Mg9PdSi10P20 (space group P1) by r2SCAN => density 2.47 g/cm³, energy above competing phases 27 meV/atom, cohesive energy 3.83 eV/atom
Sr3InN3 (space group P63/m) by r2SCAN => shear modulus 42 GPa, Young's modulus 105 GPa
Hg3Ba5O (space group P4/mmm), (110) surface plane by r²SCAN+rVV10 => surface energy 0.52 J/m2
CsSc9Te12 (space group Cm) by r²SCAN+rVV10 (remark: the magnetic order is undecided) => net magnetic moment 0.05 μB/atom
Ni2AcAs2 (space group P4/nmm), (100) surface plane, spin polarization neglected by r2SCAN => surface energy 0.97 J/m2
HfI2Cl2 (space group Cmmm) by r²SCAN+rVV10 => formation energy -1.50 eV/atom
CsNa2Ba2H5Br2 (space group I4/mmm) by r2SCAN => density 3.82 g/cm³, energy above competing phases 30 meV/atom, cohesive energy 2.76 eV/atom
GaTlTe2 (space group I4/mcm) by r²SCAN+rVV10 => density 7.18 g/cm³, energy above competing phases -75 meV/atom, cohesive energy 3.04 eV/atom
Hf3SiO8 (space group I-42m) by HSE06 => theoretical least direct gap 6.60 eV
PrCsBr4 (space group P4/nbm) by r²SCAN+rVV10 (remark: 4f levels left out) => theoretical band gap 3.05 eV
ordered KGa0.5Al0.5Te2 (space group I-42m), (100) surface plane by r²SCAN+rVV10 => surface energy 0.32 J/m2
CuLi2SbSe4 (space group I-42m) by r²SCAN+rVV10 => formation energy -0.64 eV/atom
Hf6Y5La2N15 (space group Cm), (010) surface plane by r2SCAN => surface energy 2.27 J/m2
Zn2AuAlS4 (space group C2) by r2SCAN => theoretical least direct gap 2.51 eV
HgZr5C4 (space group P-3m1) by r2SCAN => volume 15.2 Å³/atom
Al3AsS3 (space group Pmn2_1) by derived from a search for surface states (r²SCAN+rVV10) => share of the crystal's semilocal gap that the face keeps 99 %
SnAl12Ba5O24 (space group P3) by HSE06 => theoretical least direct gap 5.37 eV, theoretical band gap with spin-orbit coupling 5.27 eV
Ni3P (space group Pnma), (201) surface plane, spin polarization neglected by r²SCAN+rVV10 => surface energy 2.18 J/m2
Ba2OsO6 (space group Fm-3m) by PBEsol => volume 14.9 Å³/atom
Au (space group R-3m) by r²SCAN+rVV10 => mean surface energy of the equilibrium shape 1.05 J/m², share of the equilibrium shape on its main form of face 24 %, flatness of the equilibrium shape 1.31, elongation of the equilibrium shape 1, sphericity of the equilibrium shape 0.92, formation energy of a 5 nm particle 0.231 eV per atom; vs measured: Au (Fm-3m): mean surface energy 1.41 J/m² (at melting point, in vacuum, zero creep)
GeTa4Te4 (space group Ibam) by r²SCAN+rVV10 => net magnetic moment 0.00 μB/atom
V2Ru (space group I4/mmm) by r2SCAN => density 8.52 g/cm³, cohesive energy 5.59 eV/atom, states at Fermi level 0.673 per eV per atom
V2MgF12 (space group R-3) by r²SCAN+U+rVV10 => net magnetic moment 0.00 μB/atom
Al3VZr2 (space group P4/mmm), (111) surface plane by r2SCAN => surface energy 1.76 J/m2
IrCo3 (space group P2_1/m) by r2SCAN => volume 11.8 Å³/atom
CoFe3Y2 (space group R-3m) by r2SCAN => volume 16.4 Å³/atom
TiO2 (space group C2/m), (110) surface plane by r2SCAN => semilocal ionisation energy 7.67 eV, semilocal electron affinity 4.73 eV; vs measured: TiO2 (P42/mnm): ionisation energy 8.2 eV ((110) face); TiO2 (phase not stated): electron affinity 4.8 eV (single crystal, (110) face, derived from measured work function minus bulk Fermi level depth, UPS and conductivity)
Ru6Ba5O24 (space group P-1) by r2SCAN => formation energy -1.64 eV/atom
GaAg3Na12Cl16 (space group Im-3m) by r²SCAN+rVV10 => net magnetic moment 0.00 μB/atom
Al2GeO5 (space group C2/c) by r2SCAN => density 4.75 g/cm³, energy above competing phases 24 meV/atom, cohesive energy 5.88 eV/atom
Pr8RhV4O32As3 (space group I-42m) by HSE06 (remark: 4f levels left out) => theoretical band gap 2.34 eV
HfGe2O6 (space group P4_2/mnm) by r2SCAN => electronic permittivity 4.25, lowest optical vibration at Γ 73 cm⁻¹, highest vibration at Γ, with the longitudinal shift 853 cm⁻¹